Simulation summary

Ba2BiFeS5 [Pnma] was studied in B3LYP, where its volume per atom equals 29.1 Å³/atom. As measured, it has a volume of 26.52 Å³/atom (293 K, diffraction).
alpha-ZrSi [Pnma] was studied in r²SCAN-L, where its volume per atom equals 17.6 Å³/atom. In experiments on ZrSi (Pnma), the volume is 17.41 Å³/atom (diffraction).
LiMgPO4 [Pnma] was studied in HSE06+D3, where its volume per atom equals 9.7 Å³/atom. Experiment gives LiMgPO4 (Pnma) a volume of 10.05 Å³/atom (diffraction).
Ca2AlTaO6 [No. 14] was studied in PBE+D3, where its volume per atom equals 11.1 Å³/atom.
AgTe [No. 62] was studied in vdW-DF-cx, where its volume per atom equals 24.9 Å³/atom. In experiments on it, the volume is 25.74 Å³/atom (diffraction).
Within HSEsol, A15 Nb3Sn [No. 223] is found to have a volume per atom of 18.0 Å³/atom. Experiment gives Nb3Sn (Pm-3n) a volume of 18.33 Å³/atom (diffraction).
Within revPBE+D3, tenorite (CuO) is found to have a volume per atom of 10.9 Å³/atom. As measured, CuO (C2/c) has a volume of 10.13 Å³/atom (diffraction).
Within vdW-DF2, CuFeSe2 [No. 111] is found to have a volume per atom of 23.6 Å³/atom. When CuFeSe2 (P-42c) is measured, the volume is 21.12 Å³/atom (diffraction).